Q: What does r²SCAN give for NbPt2Zn [P4/mmm]?
A: The computed energy band gap is 0.00 eV.

Q: What does r²SCAN give for La1 Na1 Pb2(100) [#123]?
A: The surface energy is 0.52 J/m2.

Task: estimate the r²SCAN result for Co2 Ni1 V1 [#123].
Answer: G 131 GPa and Young's modulus 324 GPa

Q: What does HSE give for ferrielectric CuInP₂S₆?
A: The computed energy band gap is 2.69 eV.

Q: What does r2SCAN+rVV10 give for Bi1 O1 Y3 [#221]?
A: The incompressibility is 85 GPa.

Q: What does r2SCAN+rVV10 give for Bi1 Ge1 Te3 [#148]?
A: The effective mass of electrons is 0.14 m_e.

Task: estimate the r²SCAN result for n = 2 Ruddlesden–Popper Sr₃Ti₂O₇.
Answer: stabilisation energy of the self-trapped hole relative to the delocalised hole 0.46 eV, STH level depth 1.44 eV and energy level above the VBM of a hole self-trapped on O 1.44 eV

Task: estimate the r²SCAN result for Ag2CdSnTe2Se2 [Fmm2].
Answer: G 13 GPa and Young's modulus 35 GPa

Q: What does r²SCAN give for C1 Ge1 Mn2 Y1(111) [#63]?
A: The surface energy is 1.62 J/m2.

Q: What does r²SCAN give for Pd5 Pt5 Ti2 [#12]?
A: The incompressibility is 221 GPa.

Task: estimate the r2SCAN+rVV10 result for the neutral point defect V(Na) in Ag1 Na2 Sb1 [#63].
Answer: energy to create a vacancy of the most electropositive constituent 1.82 eV and vacancy-induced change in total magnetic moment 0.00 Bohr magnetons

Q: What does r²SCAN give for the (331) surface of Zn3BeTe4 [P-43m]?
A: The surface energy is 0.45 J/m2.

Q: What does r²SCAN give for Au3 K1 Sn3 [#59]?
A: The average volume per atom is 24.3 Å^3/atom.
Measurements on it find a volume of 23.64 Å³/atom (293 K, diffraction).

Task: estimate the r²SCAN result for Ga8 O19 Sr8(021) [#8] (remark: may be polar).
Answer: surface energy 1.23 J/m2

Q: What does r2SCAN+rVV10 give for Bi3 Ca3 Pt2 [#63]?
A: The ρ_calc is 9.16 g/cm^3, the energy relative to competing phases is 36 meV atom⁻¹, the cohesive energy of the solid is 4.14 eV/atom and the D(E_F) is 0.30 per eV per atom.

Q: What does r2SCAN+rVV10 give for Be2 Te3 Zn1 [#9]?
A: The computed lowest direct bandgap is 2.69 eV.

Q: What does DFT-LDA give for D022 TaGa₃(112)?
A: The surface energy is 1.43 J/m2.

Q: What does PBE0 give for Mg2 S4 Sn1 [#62]?
A: The electronic band gap at the PBE0 level is 3.94 eV.
Experiment gives it a band gap of 2.05 eV (orthorhombic, approximate).

Q: What does r²SCAN give for Fe2 O4 Si1 [#160]?
A: The maximum atomic magnetic moment μ_max is 3.54 Bohr magnetons, the saturation magnetisation μ_0M_s is 1.36 T and the magnetic energy difference ΔE = E_other − E_FM (lowest-energy other order) is 6 meV per magnetic atom.
In experiments on Fe2 O4 Si1 (Pnma), the ordered moment is 4 μB (for Fe, 4.2 K, Fe II site).

Task: estimate the r²SCAN result for F5 Hf1 Tl1 [#14].
Answer: average volume per atom 14.8 Å^3/atom

Task: estimate the GGA-PBEsol result for Co1 Si1 Ti1 [#62].
Answer: ρ_calc 5.91 g/cm^3, energy relative to competing phases -73 meV atom⁻¹ and D(E_F) 0.88 per eV per atom

Q: What does HSE give for Al12 La1 N24 Sc11 [#6]?
A: The computed energy band gap is 3.84 eV.

Q: What does r2SCAN+rVV10 give for the (111) surface of SrPd2Sb2 [P4/nmm]?
A: The electron work function is 4.07 eV.

Task: estimate the r²SCAN result for Hf15 Ir16 La8 Zn1 [#115] (spin-paired calculation).
Answer: average volume per atom 22.2 Å^3/atom